{"compound": "AgH2OCl", "space_group": "Pmma, No. 51", "system": "(001) in-plane biaxial strain of +2%, no out-of-plane cell relaxation", "method": "LDA", "effective mass of electrons [mₑ]": 0.36}
{"compound": "Ti2CoN2", "space_group": "I4/mmm, No. 139", "system": "lattice parameters set to Hf2CoN2 values", "method": "PBEsol+DMFT", "max. long-lived d moment (PM state) [Bohr magnetons]": 0.632, "largest instantaneous d-shell magnetic moment [Bohr magnetons]": 1.469, "m*/m_band": 2.627}
{"compound": "AgCu6In", "space_group": "P-6m2, No. 187", "method": "r2SCAN", "remark": "doubtful", "density of electronic states g(E) within roughly 0.2 eV on either side of the Fermi level [states/eV per atom]": 0.203}
{"compound": "He", "space_group": "Im-3m, No. 229", "system": "at p = 1.5 GPa", "method": "HSE06+D3", "density ρ [g/cc]": 0.660}
{"compound": "Be8ZrTa3", "space_group": "Fmmm, No. 69", "method": "r2SCAN", "bulk modulus B0 [GPa]": 163}
{"compound": "TaPd6Sb", "space_group": "P4/mmm, No. 123", "method": "PBEsol", "ΔHf [eV per atom]": -0.45}
{"compound": "CoPdO3", "space_group": "R3, No. 146", "system": "ordering with R3 symmetry, 62% of pairs unlike", "method": "r2SCAN", "atomic volume [Å³/atom]": 9.9}
{"compound": "La2Rh4FeSb3", "space_group": "P-4m2", "system": "on the lattice of La2Rh4FeAs3", "method": "PBEsol", "magnetic moment per atom [μB/atom]": 0.30}
{"compound": "K2PbMnV2O8", "space_group": "P-3m1, No. 164", "method": "HSE06", "max. atomic spin moment ms [Bohr magnetons]": 4.571}
{"compound": "Rb2TiWN4", "space_group": "I-4", "method": "MACE-MPA-0 (machine-learned potential)", "remark": "without LO-TO splitting", "highest Γ-point phonon frequency [cm⁻¹]": 995}
{"compound": "MgZn5Se2Te4", "space_group": "P3m1, No. 156", "method": "LDA", "calculated smallest direct gap [eV]": 0.540}
{"compound": "Co2PtPd", "space_group": "P4/mmm", "system": "spins ferromagnetic", "method": "PBEsol", "atomic volume [Å³/atom]": 12.8}
{"compound": "VNiSi", "space_group": "Pnma, No. 62", "system": "+2.4% [001] uniaxial strain", "method": "AM05", "density of electronic states g(E) within roughly 0.4 eV on either side of the Fermi level [states/eV per atom]": 0.765}
{"compound": "MnCo2PtNi4", "space_group": "P4/mmm, No. 123", "method": "vdW-DF2", "magnetic moment per atom [μB/atom]": 1.09}
{"compound": "Rb2HgF6", "space_group": "Fm-3m, No. 225", "method": "PBEsol", "remark": "doubtful: the average over energy may be far from the value at the Fermi level itself, and can even change the other way", "density of electronic states g(E) within roughly 0.2 eV on either side of the Fermi level [states/eV per atom]": 0.982}
{"compound": "In3Ga3P2As4", "space_group": "P3m1, No. 156", "method": "LDA", "ΔHf [eV per atom]": -0.24}
{"compound": "Ag2CuAsS4", "space_group": "C2, No. 5", "method": "r2SCAN", "atomic volume [Å³/atom]": 20.9}
{"compound": "C6H6O7", "space_group": "P2_12_12_1, No. 19", "system": "at p = 0.5 GPa", "method": "rVV10", "atomic volume [Å³/atom]": 9.1, "experimental value": "C6H6O7 (P212121) at ambient pressure: volume 9.64 Å³/atom (292 K, diffraction)"}
{"compound": "SrCu3InS4", "space_group": "Ama2, No. 40", "method": "HSE06", "onset of the high-absorption region (α ≥ 10/μm) [eV]": 2.922, "589 nm reflectivity [%]": 22.77, "real refractive index (589 nm)": 2.826, "imaginary part of the refractive index at 589 nm": 0.015, "real refractive index (193 nm)": 2.513, "imaginary part of the refractive index at 193 nm": 1.528}
{"compound": "Tl2MnSnTe4", "space_group": "I-42m, No. 121", "method": "PBEsol+U", "magnetic moment per atom [μB/atom]": 0.00}
{"compound": "CsTaCl6", "space_group": "C2/m, No. 12", "method": "HSE06", "unit-cell parameter a [Å]": 10.72, "lattice parameter b [Å]": 7.759, "lattice parameter c [Å]": 8.359, "density ρ [g/cc]": 3.039, "avg. NN distance rNN [Å]": 2.520, "∠(a, c) of the conventional cell [degrees]": 124.2}
{"compound": "C10H12N4O5Se", "space_group": "P1, No. 1", "method": "TASK", "calculated band gap [eV]": 3.75}
{"compound": "Sr2ZrPbO6", "space_group": "P2_1/c, No. 14", "method": "SevenNet-0 (machine-learned potential)", "remark": "without LO-TO splitting", "highest Γ-point phonon frequency [cm⁻¹]": 663}
{"compound": "Cu3In2", "space_group": "Cmce, No. 64", "method": "PET-OMAD-S (machine-learned potential)", "remark": "without LO-TO splitting", "highest Γ-point phonon frequency [cm⁻¹]": 287}